{"formula": "Pt2GaSbS2", "sg": "#4", "xc": "hybrid DFT (HSE06)", "volume [A^3/atom]": 18.1}
{"formula": "TaVN3", "sg": "#62", "xc": "DFT (r2SCAN)", "volume [A^3/atom]": 9.1}
{"formula": "K6NaMg7H8F13", "sg": "Cm", "xc": "DFT (r2SCAN)", "volume [A^3/atom]": 12.4}
{"formula": "Li2InPO2N2", "sg": "#31", "xc": "hybrid DFT (HSE06)", "volume [A^3/atom]": 11.0}
{"formula": "Ba6Sr4Mg2Ga2OsTa2W3O30", "sg": "#71", "xc": "r²SCAN+U", "volume [A^3/atom]": 12.9}
{"formula": "Pt4HgZn3", "sg": "#129", "xc": "DFT (r2SCAN)", "volume [A^3/atom]": 15.3}
{"formula": "Rb12Th6Se19", "sg": "#1", "xc": "r²SCAN+rVV10", "volume [A^3/atom]": 34.3}
{"formula": "Cs4ZnSnBi2Te2", "sg": "#12", "xc": "hybrid DFT (HSE06)", "volume [A^3/atom]": 47.2}
{"formula": "CaCo4", "sg": "I4/mmm", "xc": "DFT (r2SCAN)", "volume [A^3/atom]": 14.9}
{"formula": "CsMg5ZnAl5Te14", "sg": "#1", "xc": "DFT (r2SCAN)", "volume [A^3/atom]": 33.9}
{"formula": "Ba2ThTe4", "sg": "Pbam", "xc": "r²SCAN+rVV10", "volume [A^3/atom]": 41.1}
{"formula": "MnAl2GeO6", "sg": "R3", "xc": "r²SCAN+U", "volume [A^3/atom]": 9.3}
{"formula": "theta-Al2O3", "xc": "DFT (r2SCAN)", "volume [A^3/atom]": 9.4, "experiment": "volume 9.37 Å³/atom (diffraction)"}
{"formula": "tetragonal MoO2", "xc": "r²SCAN+U", "volume [A^3/atom]": 11.6, "experiment": "volume 11.02 Å³/atom (diffraction)"}
{"formula": "Sr2LaY2Se4I2", "sg": "#164", "xc": "r²SCAN+rVV10", "volume [A^3/atom]": 30.3}
{"formula": "Na5Mn2AlF12", "sg": "#2", "xc": "r²SCANh", "volume [A^3/atom]": 12.1}
{"formula": "MnFeSi2", "sg": "#225", "xc": "DFT (r2SCAN)", "volume [A^3/atom]": 10.3}
{"formula": "Li2W4O8I3Br7", "sg": "#2", "xc": "r²SCAN+rVV10", "volume [A^3/atom]": 22.8}
{"formula": "Zr2TiO6", "sg": "#14", "xc": "DFT (r2SCAN)", "volume [A^3/atom]": 11.3}
{"formula": "HoAlB4", "sg": "#191", "xc": "DFT (r2SCAN)", "volume [A^3/atom]": 10.0}
{"formula": "MgSnTe2", "sg": "#186", "xc": "r²SCAN+rVV10", "volume [A^3/atom]": 29.3}
{"formula": "Sc4HfN5", "sg": "#87", "xc": "DFT (r2SCAN)", "volume [A^3/atom]": 11.4}
{"formula": "thiospinel CuTi2S4", "sg": "#227", "xc": "DFT (r2SCAN)", "volume [A^3/atom]": 17.8, "experiment": "volume 17.89 Å³/atom (293 K, diffraction)"}
{"formula": "Co20Ga3B6", "sg": "#225", "xc": "DFT (r2SCAN)", "volume [A^3/atom]": 9.8}
{"formula": "Te3Se4", "sg": "#15", "xc": "r²SCAN+rVV10", "volume [A^3/atom]": 28.9}
{"formula": "NiPtAl2Si2", "sg": "#115", "xc": "DFT (r2SCAN)", "volume [A^3/atom]": 15.0}
{"formula": "HgGe5Si2SbAs", "sg": "#44", "xc": "HSEsol", "volume [A^3/atom]": 23.7}
{"formula": "FeGa3", "sg": "#136", "xc": "DFT (r2SCAN)", "volume [A^3/atom]": 15.5, "experiment": "volume 16.07 Å³/atom (diffraction)"}
{"formula": "CsCN3", "sg": "#2", "xc": "HSEsol", "volume [A^3/atom]": 19.0}
{"formula": "Dy11Mn12C18", "sg": "I-43m", "xc": "DFT (r2SCAN)", "volume [A^3/atom]": 12.9}
{"formula": "NaLiYScSeS3", "sg": "#166", "xc": "DFT (r2SCAN)", "volume [A^3/atom]": 20.9}
{"formula": "HoLuF6", "sg": "#225", "xc": "r²SCAN0", "volume [A^3/atom]": 19.6}